r2SCAN+D3(BJ)-ATM gives TiTaSe (space group P4/nmm) a cell volume per atom of 18.4 Å³/atom.
SCAN predicts that ordered AlP₀.₅As₀.₅ (space group R3m) (+0.75% biaxial strain in the (0001) plane) has a cell volume per atom of 21.9 Å³/atom.
PET-MAD-S 1.6 (machine-learned potential) gives LuMoO₄Br (space group P-1) a cell volume per atom of 17.2 Å³/atom.
LDA gives LaLuNiCu (space group Amm2) a cell volume per atom of 19.9 Å³/atom.
r²SCAN gives rock-salt YN (space group Fm-3m) a cell volume per atom of 14.7 Å³/atom. Measurements on it find a volume of 14.50 Å³/atom (diffraction).
revTPSS gives RbBrF₂ (space group P6₃/mmc) a cell volume per atom of 28.1 Å³/atom.
PBEsol gives ordered Zn₀.₅Hg₀.₅TiO₃ (space group R3) a cell volume per atom of 11.1 Å³/atom.
HSE06 predicts that Ba2Cu3AgO4 (space group C2/m) (at 3 GPa) has a cell volume per atom of 16.5 Å³/atom.
HISS gives monoclinic Cu₂SnS₃ (+1% uniaxial strain along [001]) a cell volume per atom of 20.2 Å³/atom. In the lab, unstrained Cu2SnS3 (Cc) shows a volume of 20.06 Å³/atom (293 K, diffraction).
HSE06 gives MgNi₂O₃ (space group C2/m) a cell volume per atom of 9.1 Å³/atom.
HSE06 gives Rb₂NaP (space group P6₃/mmc) a cell volume per atom of 34.2 Å³/atom.
r²SCAN gives Pt3Cd (space group Pm-3m) (-1.6% biaxial strain in the (001) plane) a cell volume per atom of 15.9 Å³/atom.
SevenNet-0 (machine-learned potential) gives Ba₂SrP₂O₆ (space group C2/m) a cell volume per atom of 17.4 Å³/atom.
r²SCAN predicts that In3Sn (space group Pm-3m) has a cell volume per atom of 26.9 Å³/atom.
r²SCAN gives ordered Mg₀.₇₅Hg₀.₂₅Te (space group P-43m) a cell volume per atom of 34.1 Å³/atom.
MS2 predicts that Ti₆In₂O (space group Fm-3m) has a cell volume per atom of 15.9 Å³/atom.